Task: estimate the WC result for Nb3WO8 (space group C2/m).
Answer: theoretical band gap 0.00 eV

Q: What does HSE06@PBE give for ordered Hf₀.₂₅Zr₀.₇₅O₂ (space group Amm2) (+1.5% equibiaxial strain in (001))?
A: The theoretical band gap is 5.87 eV.

Task: estimate the DFT (PBE) result for Zr₂Nb₃C₂N₃ (space group I4mm) (-1.5% equibiaxial strain in (100)).
Answer: theoretical band gap 0.00 eV

Task: estimate the DFT-LDA result for In₆N₅P (space group P3m1) (+1.6% (0001) biaxial strain, out-of-plane dimension fixed).
Answer: theoretical band gap 0.00 eV

Task: estimate the DFT-LDA result for Au₆CdZrSe₆ (space group R3) (-0.75% equibiaxial strain in (0001)).
Answer: theoretical band gap 0.38 eV

Q: What does HSE06@PBE give for Na₂TaNbO₆ (space group R3)?
A: The theoretical band gap is 4.56 eV.

Q: What does DFT-LDA give for Mg4AlNbO8 (space group I-4)?
A: The theoretical band gap is 3.41 eV.

Task: estimate the HSE06@PBE result for MgZnSSe (space group P3m1) (+2.4% biaxial strain in the (0001) plane).
Answer: theoretical band gap 2.94 eV

As measured, Cu2O (cuprite, Pn-3m) at ambient pressure has a band gap of 2.1 eV.
Q: What does r2SCANh give for Cu₂O (space group Pn3̄m) (under an applied pressure of 6 GPa)?
A: The theoretical band gap is 1.80 eV.

Experiment gives unstrained SiC (2H, P63mc) a band gap of 3.2 eV.
Task: estimate the GW (G₀W₀@PBE) result for 2H-SiC (space group P63mc) (+1.12% shear strain between [0001] and [1-100]).
Answer: theoretical band gap 3.11 eV

Q: What does revTPSS give for Ru₃Cu₄Al₃ (space group Pm) (under an applied pressure of 10 GPa)?
A: The theoretical band gap is 0.00 eV.

Q: What does DFT-LDA give for a sheet of InTe (on the lattice of InSe)?
A: The theoretical band gap is 1.02 eV.

Task: estimate the DFT-LDA result for Ba₂Pt₅Pd₅ (space group Cmmm) (-0.75% equibiaxial strain in (001)).
Answer: theoretical band gap 0.00 eV

Task: estimate the hybrid DFT (HSE06) result for ScAlO₃ (space group R32).
Answer: theoretical band gap 6.30 eV

Q: What does DFT (PBEsol) give for HfZr₂NbO₈ (space group P4̄m2) (-3% equibiaxial strain in (110))?
A: The theoretical band gap is 0.00 eV.

Task: estimate the PW91 result for HfTaN₂ (space group P4/mmm) (at the lattice parameters of HfWN₂).
Answer: theoretical band gap 0.00 eV

Q: What does RPBE give for Zr₂NCl (space group P6̄m2) (+2.4% equibiaxial strain in (0001))?
A: The theoretical band gap is 0.00 eV.

Q: What does DFT (r2SCAN) give for ordered Cd₀.₅Zn₀.₅O (space group P1) (Cm configuration, 58% heteroatomic pairs)?
A: The theoretical band gap is 0.46 eV.

Task: estimate the rVV10 result for VFeP2S6 (space group C2) (+2% biaxial strain in the (001) plane, other dimensions held).
Answer: theoretical band gap 0.36 eV

When unstrained Cr2O3 (R-3c) is measured, the band gap is 3.3 eV (crystalline).
Q: What does LAK give for Cr2O3 (space group R-3c) (+0.5% biaxial strain in the (0001) plane)?
A: The theoretical band gap is 2.85 eV.

Q: What does GFN1-xTB (tight binding) give for SnSi7C8 (space group Pm)?
A: The theoretical band gap is 2.09 eV.

Q: What does HSE06@PBE give for InGaSSe (space group P6̄m2) (-1% uniaxial strain parallel to [0001])?
A: The theoretical band gap is 1.26 eV.

In the lab, Ga0.5In0.5As (alloy, F-43m) shows a band gap of 0.72 eV (polycrystal, 300 K, direct, n = 5e16 to 2.5e18 cm-3, photoconductivity).
Task: estimate the hybrid DFT (HSE06) result for CuAu-I ordered InGaAs2 (space group P-4m2).
Answer: theoretical band gap 0.73 eV

Q: What does HSEsol give for Li₂BiVO₆ (space group P4/m) (at the lattice parameters of Li₂BiNbO₆)?
A: The theoretical band gap is 0.00 eV.

Q: What does optB88-vdW give for TaW6Mo (space group R-3m) (+6.75% shear strain between [0001] and [1-100])?
A: The theoretical band gap is 0.00 eV.

As measured, Zn0.75Mg0.25S (alloy, P63mc) has a band gap of 3.95 eV (film, 300 K, optical transmission).
Q: What does HSE06@PBE give for MgZn3S4 (space group P-43m) (-1% biaxial strain in the (111) plane)?
A: The theoretical band gap is 3.39 eV.

Q: What does DFT (PBE) give for Ga₂NBr (space group P3m1) (at the lattice parameters of Ga₂NI)?
A: The theoretical band gap is 0.30 eV.

Q: What does PBE0@PBE give for Mg₂GeHfO₆ (space group R3)?
A: The theoretical band gap is 6.60 eV.

Q: What does DFT (PBE) give for Pb₂ZrSnO₆ (space group Amm2) (-1.5% equibiaxial strain in (100))?
A: The theoretical band gap is 2.23 eV.

Q: What does GLLB-SC give for MgZnTi2O6 (space group R3) (+1% biaxial strain in the (0001) plane)?
A: The theoretical band gap is 5.37 eV.

Task: estimate the SCAN result for ScCr2 (space group P63/mmc).
Answer: theoretical band gap 0.00 eV

Experimentally, BaZrO3 (cubic perovskite, Pm-3m) has a band gap of 5.3 eV.
Q: What does GW (G₀W₀@PBEsol) give for BaZrO₃ (space group I4/mcm)?
A: The theoretical band gap is 4.82 eV.